Computed values

Al2Sn3N4 (P-3m1) by r2SCAN+rVV10 => crystallographic density Dx 6.05 g/cm3, energy relative to the most stable decomposition products 218 meV atom⁻¹, cohesive energy per atom 4.66 eV per atom, N(EF) 0.19 per eV per atom
Fe2TiSi (Fm-3m), temperature: 300, grain: 50 by HSE06 => c-axis κl at T = 300 K obtained by solving the BTE at the HSE06 level 98.75 W/(m K)
Zn2MoSiN4 (Pc) by r2SCAN => calculated direct gap Eg^dir 0.76 eV
NiZr2O5 (P-1) by r2SCAN+U => maximum local magnetic moment 1.66 Bohr magnetons, net magnetization 0.00 T, magnetic energy difference ΔE = E_other − EFM (lowest-energy other order) -61 meV per magnetic atom
CaFeCo8Si4 (I4/mcm) by r2SCAN => ΔEf -0.3 eV per atom
GaMo3N5 (Pna21) by r2SCAN+rVV10 => crystallographic density Dx 7.29 g/cm3, energy relative to the most stable decomposition products 75 meV atom⁻¹, cohesive energy per atom 5.57 eV per atom, N(EF) 0.07 per eV per atom
Al2GeSiTe6 (R3) by r2SCAN+rVV10 => ΔEf -0.2 eV per atom
triiron nitride (C2221) by r2SCAN => cell volume per atom 10 A^3/atom; vs measured: Fe3N (P6322): volume 10.58 Å³/atom (diffraction)